{"compound": "Ru4Si3", "space_group": "Pnma", "method": "r²SCAN", "atomic volume [Å3/atom]": 12.7}
{"compound": "beta-SrBr₂", "method": "r²SCAN", "atomic volume [Å3/atom]": 33.8, "observed": "SrBr2 (P4/n): volume 32.08 Å³/atom (diffraction)"}
{"compound": "CaMg18BeSe19S", "space_group": "P3m1", "method": "r²SCAN+rVV10", "atomic volume [Å3/atom]": 20.3}
{"compound": "Sc2Pt6Ga15", "space_group": "Cmcm", "system": "no spin", "method": "r²SCAN", "atomic volume [Å3/atom]": 16.7}
{"compound": "monoclinic Ag₄CdSi₂Te₇", "space_group": "#5", "method": "r²SCAN", "atomic volume [Å3/atom]": 31.0}
{"compound": "monoclinic AgAu₄I₅", "space_group": "#5", "method": "r²SCAN", "atomic volume [Å3/atom]": 35.9}
{"compound": "orthorhombic RhVO₄", "space_group": "#18", "method": "r²SCAN+U", "atomic volume [Å3/atom]": 9.9}
{"compound": "Mg4RhPd", "space_group": "F-43m", "method": "r²SCAN", "atomic volume [Å3/atom]": 17.8}
{"compound": "tetragonal ordered YGa₀.₅Al₂.₅", "space_group": "#139", "method": "r²SCAN", "atomic volume [Å3/atom]": 19.0}
{"compound": "monoclinic IrTe₃", "space_group": "#14", "method": "r²SCAN+rVV10", "atomic volume [Å3/atom]": 25.3}
{"compound": "BaInO", "space_group": "P4/mmm", "method": "r²SCAN", "atomic volume [Å3/atom]": 23.1}
{"compound": "2H-AgGaO₂", "space_group": "#194", "method": "r²SCAN+rVV10", "atomic volume [Å3/atom]": 11.8, "observed": "AgGaO2 (Pna21): volume 13.59 Å³/atom (293 K, diffraction)"}
{"compound": "LaNiGe2Si", "space_group": "I4mm", "method": "r²SCAN", "atomic volume [Å3/atom]": 18.1}
{"compound": "trigonal HfGe₂N₄", "space_group": "#164", "method": "r²SCAN+rVV10", "atomic volume [Å3/atom]": 11.9}
{"compound": "orthorhombic ordered ZnHf₀.₅Ti₀.₅N₂", "space_group": "#31", "method": "HSE", "atomic volume [Å3/atom]": 12.7}
{"compound": "cubic Nd₃Sc₂Al₃O₁₂", "space_group": "#230", "method": "r²SCAN", "atomic volume [Å3/atom]": 12.5}
{"compound": "AcSeS", "space_group": "Pnma", "method": "r²SCAN", "atomic volume [Å3/atom]": 26.9}
{"compound": "orthorhombic NaNO₂", "space_group": "#44", "method": "r²SCAN+rVV10", "atomic volume [Å3/atom]": 12.6, "observed": "volume 13.00 Å³/atom (30 K, diffraction)"}
{"compound": "orthorhombic Cu₇Ge", "space_group": "#31", "method": "r²SCAN", "atomic volume [Å3/atom]": 11.8}
{"compound": "Re2Mn3Be", "space_group": "Cmcm", "method": "r²SCAN", "atomic volume [Å3/atom]": 12.0}
{"compound": "orthorhombic YOI", "space_group": "#44", "method": "r²SCAN+rVV10", "atomic volume [Å3/atom]": 25.1}
{"compound": "tetragonal BaFeO₃", "space_group": "#139", "method": "r²SCAN", "atomic volume [Å3/atom]": 12.4, "observed": "BaFeO3 (R3m): volume 13.08 Å³/atom (293 K, diffraction)"}
{"compound": "tetragonal Ba₃LaLu₂ScO₉", "space_group": "#107", "method": "r²SCAN", "atomic volume [Å3/atom]": 16.4}
{"compound": "monoclinic MoO₂Br₂", "space_group": "#8", "method": "r²SCAN", "atomic volume [Å3/atom]": 28.5}